| Crystal | Symmetry | Case | Theory | Remark | Result | measured |
|---|---|---|---|---|---|---|
| ordered In₀.₂₅Al₀.₇₅P | Amm2, orthorhombic | - | BEEF-vdW | - | calculated energy gap 1.6 eV | - |
| SrRhO₆I | P312, trigonal | - | DD-RSH-CAM | - | calculated minimum direct energy gap 5.708 eV | - |
| Ba-Au compound BaAu | R3̄m, rhombohedral | - | DFT (r2SCAN) | - | formation energy from the elements -0.7 eV per atom | - |
| CaCdSn2O6 | Imm2 | - | HSEsol+SOC | - | calculated minimum direct energy gap 3.160 eV | - |
| FePt2Ni | P4/mmm | - | hybrid DFT (HSE06) | - | V/N 14 Å^3/atom | - |
| MgPbSn2S3Se | Pm | - | WC | - | calculated energy gap 0.0 eV | - |
| ScInSb₂Se₆ | R3m, rhombohedral | - | rVV10 | - | formation energy from the elements -0.6 eV per atom | - |
| Nb3CuAu2Zn6 | Cmmm | -3.6% uniaxial strain along [010] | vdW-DF2 | - | calculated energy gap 0.0 eV | - |
| MgSnO3 | P21/m | - | MACE-MPA-0 (machine-learned potential) | - | V/N 14 Å^3/atom | - |
| Zn₆TeS₄Se | Cm, monoclinic | - | DFT (r2SCAN) | - | V/N 21 Å^3/atom | - |
| Ag-Al compound AgAl₇ | P1̄, triclinic | - | EAM (force field) | - | bulk modulus B_0 88 GPa | - |
| zinc-blende CdS | F4̄3m, cubic | +0.8% uniaxial strain along [111] | Stillinger-Weber (force field) | - | energy difference ΔE with respect to the unstrained lattice 0.548 meV per atom; σ (uniaxial, tension positive) 0.885 GPa | - |
| MnIrCoSi | F-43m | at 12 GPa | hybrid DFT (HSE06) | - | lowest q = 0 optical phonon frequency ν_opt (minus sign if imaginary) 224.1 cm-1 | - |
| Sb₂S₂Te | R3̄m, rhombohedral | -1.5% biaxial strain in the (0001) plane | DD-r²SCANH | - | calculated energy gap 1.2 eV | - |
| V-In compound V₃In | Pm3̄n, cubic | - | DFT (LDA) | - | calculated energy gap 0.0 eV | band gap = 0 eV (A15, a metal, no gap) |
| Rb₄HClBr₂ | P2/m, monoclinic | -3% uniaxial strain along [001], other dimensions held | hybrid DFT (HSE06) | - | calculated energy gap 4.6 eV | - |
| SrInAgSe₃ (strontium indium silver selenide) | Cmcm, orthorhombic | - | DFT (r2SCAN) | - | V/N 25 Å^3/atom | - |
| CaRu2Sb2 | I4/mmm | - | HSEsol | - | lowest q = 0 optical phonon frequency ν_opt (minus sign if imaginary) 115.0 cm-1 | - |
| Cs-Au compound CsAu | Cmcm, orthorhombic | - | ωB97X | - | calculated energy gap 3.6 eV | CsAu (Pm-3m): band gap = 2.5 eV |
| ZnSe (zinc selenide) | R3m, rhombohedral | - | DFT (r2SCAN) | - | unit-cell parameter a 4.003 Å; lattice constant c 39.34 Å; density 5.270 g/cm^3; ⟨d_NN⟩ 2.453 Å | ZnSe (F-43m): density = 5.26 g/cm³ (300 K) |
| BeCu₂Cl₄ (beryllium copper chloride) | I4̄2m, tetragonal | - | hybrid DFT (HSE06) | without LO-TO splitting | highest phonon wavenumber at q = 0 (without LO–TO splitting) 539 cm-1 | - |
| ordered In₀.₇₅Ga₀.₂₅Se₀.₅S₀.₅ | Cm, monoclinic | at 6 GPa | HSE06+D3(BJ) | - | V/N 20 Å^3/atom | - |
| ordered Mn₃In₀.₅Ga₀.₅C | Fm3̄m, cubic | - | PET-OMat-S (machine-learned potential) | - | bulk modulus B_0 131 GPa | - |
| In3GaN2As2 | Cm | +1% biaxial strain in the (010) plane, other dimensions held | DFT (r2SCAN) | - | energy difference ΔE with respect to the unstrained lattice 2.664 meV per atom; average in-plane stress (tensile positive) 2.088 GPa | - |